First-principles data

At the revTPSS level, rhombohedral PbLi₂TeO₆ (R3) shows a calculated band gap of 1.11 eV. At the HSE06@PBE level, tetragonal Ge₂ZnO₃ (P4mm) (at the lattice parameters of Sn₂ZnO₃) shows a calculated band gap of 2.21 eV. When unstrained InS (β, orthorhombic, Pnnm) is measured, the band gap is 2.07 eV (indirect). According to rev-vdW-DF2, hexagonal InS (P6₃/mmc) (at the lattice parameters of InSe) has a calculated band gap of 0.24 eV. Experiment gives NbPb2ScO6 (alloy, Pm-3m) a band gap of 3.2 eV (optical absorption edge). At the PBEsol level, orthorhombic NbPb₂ScO₆ (Pmm2) shows a calculated band gap of 2.32 eV.